DFT results

1. In3SiO6 [Cmc21, No. 36]: DFT (r2SCAN) volume 12.5 Å³ per atom
2. WBi2O6 [P2/c, No. 13]: hybrid DFT (HSE06) energy of formation -1.59 eV per atom [experiment: WBi2O6 (Pca21): formation enthalpy = -1441 kJ/mol (oxide-melt solution calorimetry)]
3. MgTi3N4 [Cmmm], spin-orbit: if heavy: DFT (r2SCAN) phonon-limited resistivity at 300 K along the best direction in r2SCAN, with any correction for spin-orbit coupling 29.18 μΩ cm, ratio of the highest to the lowest resistivity by direction in r2SCAN, with any correction for spin-orbit coupling 1.01, phonon-limited resistivity at 77 K by Ziman's formula in r2SCAN, with any correction for spin-orbit coupling 2.59 μΩ cm, rise of the phonon-limited resistivity with temperature at 300 K 0.437 % per K, Drude lifetime of the electrons at 300 K in r2SCAN, with any correction for spin-orbit coupling 6.4 fs, plasma energy in r2SCAN, with any correction for spin-orbit coupling 5.11 eV
4. BaSbO3 [R-3, No. 148]: perturbation theory for the dielectric response (r2SCAN) electronic permittivity behind the polarons 6.02
5. In3Au2(01-13) surface [P-3m1, No. 164]: DFT (r2SCAN) surface energy 0.49 J/m²
6. delta-TaON: DFT (r2SCAN) net moment 0.00 μB per atom
7. ordered Ta0.5Nb0.5Ge0.5Si1.5 [P4mm, No. 99], spin-orbit: if heavy: the bands' velocities (r2SCAN, with PBEsol's spin-orbit correction) plasma energy in r2SCAN, with any correction for spin-orbit coupling 5.46 eV
8. Hg3Te2I2 [Cmm2, No. 35]: r2SCAN+rVV10 calculated least direct gap 1.37 eV [experiment: Hg3Te2I2 (monoclinic, C2/c): band gap = 2.1 eV]